First-principles data

When Na2Ag3O4 (C2/m) is calculated with r2SCAN, the volume is 14.9 Å³ per atom. We ran r2SCAN on Bi2CoMnO6 (C2/c, monoclinic) and found that its density is 8.84 g/cm³ and its cohesive energy is 4.44 eV/atom. When cesium lithium molybdate (CsLiMoO4) (F-43m, cubic) is calculated with r²SCAN+rVV10, the formation energy is -2.25 eV per atom. We ran r2SCAN on CuLi3O8Rh4 (R-3m, rhombohedral) and found that its calculated band gap is 0.67 eV. We ran HSEsol on CsNbSe3 (P6_3mc, hexagonal) and found that its formation energy is -1.09 eV per atom. We ran vdW-DF-cx on KCaBiI6 (C2) and found that its calculated band gap is 2.90 eV. When iron monoaluminide (FeAl) (P4/mmm, tetragonal) (double counting: fixed, kelvin: 600) is calculated with PBEsol+DMFT at 600 K with a fixed double counting, paramagnetic, the paramagnet's gap by DMFT is 0.0 eV, the mass enhancement by DMFT is 2.2, the electronic heat capacity coefficient γ by DMFT, per formula unit is 15.8 mJ/(mol K²), the paramagnet's largest lasting local moment along one axis by DMFT is 0.9 μB and the largest instantaneous local moment along one axis by DMFT is 1.88 μB. As measured, FeAl (Pm-3m) has a band gap of 0 eV (metallic, no gap). We ran HSEsol on strontium nitride fluoride (Sr2NF) (R-3m, rhombohedral) and found that its calculated least direct gap is 2.80 eV, its density is 4.73 g/cm³ and its energy above competing phases is -46 meV/atom. We ran r2SCAN on BBa3O6V (P2_1, monoclinic) and found that its largest atomic moment is 1.15 μB, its magnetisation is 0.00 T and its lead of parallel spins over the best other order is -146 meV per magnetic atom. When barium iron molybdate (Ba2FeMoO6) (P6_3mc, hexagonal) is calculated with r2SCAN, the largest atomic moment is 3.58 μB, the magnetisation is 0.34 T and the lead of parallel spins over the best other order is 1 meV per magnetic atom. As measured, Ba2FeMoO6 (Fm-3m) has an ordered moment of 4.1 μB (for Fe, 10 K, neutron powder diffraction) and a net moment of 0.39 μB/atom (give or take 0.1, with Fe on 1.5% of the Mo sites, at 5 K, by SQUID magnetometry, on a polycrystal). We ran r²SCAN+rVV10 on Li2CrTcO4 (Cm) and found that its calculated band gap is 0.12 eV. When VCrB4 (P6/mmm) is calculated with r2SCAN, the largest atomic moment is 2.26 μB, the magnetisation is 0.00 T, the size of the spin polarisation at Fermi level is 0.0 % and the lead of parallel spins over the best other order is -17 meV per magnetic atom.